DFT results

strontium hafnium selenide (Sr2HfSe4) in Pbam, #55 was studied in r²SCAN+rVV10 shifted to the HSE06 gap, where its a-axis refractive index at 589 nm equals 2.67, its RI at 589 nm (along b) equals 2.70 and its index of refraction for c-polarized light (589 nm) equals 2.99.
Within DFT-HSE06, Ca2(O2)Br3 in C2/m, #12 is found to have a largest sphere-integrated O moment magnitude of 0.33 μB.
tin selenide (Sn3Se) in Pmm2, #25 was studied in r²SCAN+rVV10, where its lightness (L*) equals 84, its a* equals 1, its CIE 1976 b* coordinate equals -3 and its C*_ab equals 3.
As measured, LaPO4 (P21/c) has a bulk modulus of 125 GPa (single crystal, high-pressure single-crystal X-ray diffraction). LaPO4 in P2_1/c, #14 was studied in DFT-r2SCAN, where its compression modulus equals 116 GPa.
Within r²SCAN+rVV10, Ba2MgIn2Sb4 in C2/m is found to have a G of 18.8 GPa, an elastic modulus (E) of 48.3 GPa, a negative ratio of transverse to axial strain of 0.28, a density of 5.93 g/cm³, a bulk modulus B of 36.3 GPa and an A^U of 0.81.
Within r²SCAN+rVV10, C5H3BrOS in P2_1/c, #14 is found to have a C 2p orbital occupancy per atom of 2.7, a barycentre of the filled part of the C 2p band referenced to the valence band edge E_v of -4.90 eV, a H 1s orbital occupancy per atom of 0.7, a barycentre of the filled part of the H 1s band referenced to the valence band edge E_v of -6.34 eV, an O 2p orbital occupancy per atom of 4.6 and a barycentre of the filled part of the O 2p band referenced to the valence band edge E_v of -3.35 eV.
calcium palladium antimonide (CaPd7Sb2) in I4/mmm, #139 was studied in DFT-r2SCAN, where its real part ε_1 of the complex permittivity for 633 nm light equals -3.7 and its optical dielectric constant (imaginary part, 633 nm) equals 19.
barium hafnium vanadium sulfide (Ba2HfVS6) in Fm-3m, #225 was studied in DFT-r2SCAN, where its volume scaling exponent of the magnetic moment equals 2.79 and its bulk modulus B equals 77.4 GPa.